Calculated properties

Compound; Space group; Functional; V/N [Å^3/atom]; measured
Cr2 Rh2 Ta7 V1; Cm; DFT (PBEsol); 15.6; -
Cl1 Cs2 N3; P4/mbm; DFT (PBEsol); 25.2; -
Mg2 Ru4 Sc1 Zr5; I4/mmm; DFT (PBEsol); 18.1; -
C1 N2 O3 Ti6; C2/m; MACE-MPA-0 (machine-learned potential); 9.9; -
Ni3 Ti1; P63/mmc; MACE-MPA-0 (machine-learned potential); 11.8; -
Pt5SbSi; P4/mmm; r²SCAN+rVV10+SOC; 15.9; -
Mg2GeO4; Cmc21; hybrid DFT (HSE06); 9.3; Mg2GeO4 (Fd-3m): volume = 10.01 Å³/atom (diffraction)
Cu2 Rh1 Sc3; P-3m1; DFT (PBEsol); 16.4; -
MnCo5; Amm2; SevenNet-l3i5 (machine-learned potential); 10.5; -
Al2 Ga1 Li3 S6; Cm; hybrid DFT (HSE06); 17.3; -
Al3 N4 Y1; Pm-3m; PET-OMat-S (machine-learned potential); 10.5; -
Ba2TiSnO6; Fm-3m; AM05+U; 13.4; -
Al2 C1; P-3m1; DFT (r2SCAN); 12.2; -
Cu3 Nb1 Ni1 Ti3; Pmm2; SevenNet-0 (machine-learned potential); 14.4; -
TaW3; Immm; MACE-MPA-0 (machine-learned potential); 16.5; -
Rh2O3(II); -; PET-OMat-S (machine-learned potential); 10.4; -
In1 K1 S2; Pna21; MACE-MPA-0 (machine-learned potential); 29.9; In1 K1 S2 (C2/c): volume = 27.91 Å³/atom (diffraction)
As1 Mo1 P1; P1; PET-OMat-S (machine-learned potential); 16.0; -
Mo2 Se3 Te1; Pm; r²SCAN+rVV10; 22.6; -
Ag3 As2 Cs2 Rb1; R-3m; WC; 31.0; -
Y3ScC2Se2; P3m1; DFT (PBEsol); 18.7; -
ScV2; I4/mmm; PET-MAD-S 1.6 (machine-learned potential); 16.8; -
Al1 Co1 Cu1 Ta1; F-43m; MACE-MPA-0 (machine-learned potential); 13.5; -
Ag1 Ga1 S2; Pmn21; hybrid DFT (HSE06); 22.1; Ag1 Ga1 S2 (I-42d): volume = 21.30 Å³/atom (diffraction)